Simulation summary

Compound, Space group, Case, Functional, Result, measured
PtSrTl6, P4/mmm, -, OFR2, "near-Fermi-level density of states (DOS, window half-width ≈ 0.2 eV) 0.377 states/eV per atom", -
O2Si, P6_322, uniaxially strained by -2.4% along [11-20], DFT (LDA), theoretical minimum direct energy gap 5.483 eV, "unstrained O2Si (P42/mnm): optical gap = 8.75 eV (single crystal, 290 K, optical absorption threshold)"